Computed values

crystal; symmetry; system; theory; remark; result; measured
calcium cadmium arsenide (CaCd2As2); No. 164; -; DFT (PBEsol); -; calculated minimum direct band gap 0.273 eV; -
HO; P41212; -; HSE06@PBE; -; calculated bandgap 6.78 eV; -
germanium(IV) nitride (Ge3N4); No. 159; -1.6% biaxial strain in the (0001) plane; DFT (PBE); -; average volume per atom 12.5 A^3/atom; -
gallium aluminum nitride (Ga5AlN6); No. 156; -1% uniaxial strain along [11-20]; GFN1-xTB (tight binding); -; "E_strain 0.588 meV/atom; tension-positive uniaxial stress -1.468 GPa"; -
GeBiSbTe4; I-4m2; -; DFT (PBE); doubtful: it includes the strain energy of another functional's geometry; E_f -0.02 eV atom⁻¹; -
alpha-cristobalite silicon dioxide; No. 92; -1% uniaxial strain along [110]; PBE+D3; -; calculated minimum direct band gap 5.947 eV; unstrained SiO2 (P42/mnm): optical gap 8.75 eV (single crystal, 290 K, optical absorption threshold)
ordered Hf0.25Ti0.25Zr0.5S2; No. 12; -; DFT (PBE); -; calculated bandgap 0.15 eV; -
Ge7C; No. 215; -; GFN1-xTB (tight binding); -; lowest Γ-point phonon frequency excluding acoustic modes (imaginary reported as negative) 69.73 cm-1; -
ordered Ga0.25Al0.75As; No. 38; +2.4% biaxial strain in the (100) plane; GFN1-xTB (tight binding); -; lowest Γ-point phonon frequency excluding acoustic modes (imaginary reported as negative) 44.04 cm-1; -
brannerite-type CdV2O6; C2/m; +1% biaxial strain in the (010) plane; AM05; -; m_e* 1.68 m0; -
CuHfTiSb3; Pmm2; -; DFT-LDA; -; E_f -0.34 eV atom⁻¹; -
cubic CsO4Cl; F-43m; -; DFT (PBE); -; calculated bandgap 5.33 eV; -